{"compound": "SrZn2GeSi", "space_group": "I4mm", "method": "GGA-PBEsol", "ΔH_f [eV atom⁻¹]": -0.37}
{"compound": "MgCaS2", "space_group": "R-3m, #166", "method": "GGA-PBEsol", "theoretical direct band gap [eV]": 3.614}
{"compound": "HgK2SiS2Se2", "space_group": "C2, #5", "method": "PET-OMAD-S+D3(BJ) (machine-learned potential)", "minimum optical phonon frequency ω_min at the Γ point (imaginary modes negative) [cm-1]": 55.76}
{"compound": "ZrRu3Si2", "space_group": "P-3m1, #164", "method": "HSE", "remark": "doubtful: it includes the strain energy of another functional's geometry", "ΔE_mix vs. Pm-3m RuSi and Pm-3m RuZr [meV/atom]": -63.20}
{"compound": "Zn6Se2TeS3", "space_group": "P1", "method": "SevenNet-0+D3(BJ) (machine-learned potential)", "volume per atom [Å3/atom]": 21.9}
{"compound": "TiCu2", "space_group": "P6/mmm", "method": "r²SCAN", "average DOS within approximately ±0.4 eV of the Fermi level [states/eV per atom]": 0.668}
{"compound": "monoclinic Ga2Se3", "method": "optB88-vdW", "volume per atom [Å3/atom]": 25.4, "measured": "volume = 24.56 Å³/atom (diffraction)"}
{"compound": "L10 FeNi", "space_group": "P4/mmm, #123", "system": "+3% uniaxial strain along [100]", "method": "WC", "theoretical band-gap energy [eV]": 0.00}
{"compound": "Cd4SSeTe2", "space_group": "Amm2, #38", "method": "optB88-vdW", "ΔH_f [eV atom⁻¹]": -0.51}
{"compound": "In3CuIrTi3", "space_group": "P-6, #174", "method": "PET-MAD-S 1.6 (machine-learned potential)", "ΔH_f [eV atom⁻¹]": -0.40}
{"compound": "ordered AlP0.8Sb0.2", "space_group": "R3m, #160", "method": "HSEsol", "theoretical direct band gap [eV]": 1.355}
{"compound": "SnCdPAs", "space_group": "I212121, #24", "method": "N12", "minimum optical phonon frequency ω_min at the Γ point (imaginary modes negative) [cm-1]": 53.21}
{"compound": "Ga3InP2Sb2", "space_group": "C2, #5", "method": "r²SCAN", "theoretical band-gap energy [eV]": 0.87}
{"compound": "Au2CaP4", "space_group": "I4/mmm, #139", "system": "on the lattice of CaNi2P4", "method": "r²SCAN", "average nearest-neighbor distance [Å]": 2.240, "Au-site bond length averaged over the 4 nearest neighbours [Å]": 2.282}
{"compound": "ordered Ti1.5Hf0.5Cu", "space_group": "P4/mmm, #123", "method": "r²SCAN", "net magnetization [Bohr magnetons per atom]": 0.23}
{"compound": "Al2GaPAs2", "space_group": "P3m1, #156", "system": "-1.2% biaxial strain in the (0001) plane", "method": "ωB97X", "theoretical direct band gap [eV]": 6.940, "energy difference ΔE with respect to the unstrained lattice [meV/atom]": 4.673, "average in-plane normal stress (+ tensile, − compressive) [GPa]": -2.525}